Computed values

Task: estimate the HSE06, changed by as much as spin-orbit coupling changes PBE's result for NaAgAs2S4 (space group P1) (gap: HSE06, wavelength: 589, thickness: 500).
Answer: computed Eg (with SOC) 1.85 eV

Q: What does r2SCAN give for hexagonal Be3Pd2Y (space group P6/mmm, No. 191)?
A: The atomic volume is 14 Å³/atom.

Task: estimate the r2SCAN+rVV10 result for hexagonal GaPtTi (space group P63/mmc, No. 194).
Answer: theoretical density 11.45 g/cm³, energy relative to the most stable decomposition products 12 meV per atom, atomisation energy per atom 5.59 eV per atom and electronic density of states at the Fermi level N(EF) 0.43 per eV per atom

Task: estimate the r2SCAN+rVV10 result for LiBiCl4 (space group P-1) (remark: without LO-TO splitting).
Answer: top zone-centre optical mode 286 cm⁻¹

Task: estimate the r2SCAN, of the electrons alone result for hexagonal antiperovskite Ba3SbN (space group P63/mmc).
Answer: birefringence Δn 0.077 and refractive index (RI) 3.002

Task: estimate the HSE06 result for orthorhombic calcium fluoride (space group Pnma, No. 62).
Answer: ε∞ 2.23, lowest optical phonon frequency 84 cm⁻¹ and maximum vibrational wavenumber 496 cm⁻¹
As measured, CaF2 (Fm-3m) has an electronic permittivity of 2.05.

Q: What does Boltzmann equation in PET-MAD, on a structure that the potential relaxed and DFT didn't give for tetragonal Mg2N4SrW (space group I-42m, No. 121) (temperature: 300)?
A: The off-diagonal share of the lattice thermal conductivity at room temperature in an MLIP-based BTE calculation is 2 %, the 4-phonon scattering normalised by total scattering for heat-transporting modes at room temperature (phonon Boltzmann equation, MLFF) is 11 % and the cutoff MFP giving half of the total lattice thermal conductivity at room temperature by the BTE with a machine-learned force field is 42.9 nm.

Task: estimate the r2SCAN+rVV10 result for rhombohedral Cl3HSTl4 (space group R3m, No. 160).
Answer: computed energy band gap 2.0 eV

Q: What does HSE06 give for hexagonal rubidium carbonate (space group P63/mmc, No. 194)?
A: The computed direct gap Eg^dir is 5.02 eV.

Task: estimate the r2SCAN, with a core hole result for Ti2NH2 (space group P-3m1) (element: Ti).
Answer: mean Ti 2p3/2 core-level binding energy from core-hole calculations 454.45 eV and range of Ti 2p3/2 core-level binding energies across sites 0.00 eV

Q: What does r2SCAN, at 300 K with vibrations give for AlB2-type zirconium diboride (space group P6/mmm, No. 191)?
A: The mean atomic volume at room temperature (r²SCAN, lattice vibrations included) is 10.39 Å³/atom.
As measured, it has a volume of 10.18 Å³/atom (diffraction).

Task: estimate the Slack's formula on r2SCAN's elastic constants result for tetragonal In2N4SnZn (space group I-42m, No. 121).
Answer: Slack-model lattice thermal conductivity κL at room temperature 6.8 W/(m·K)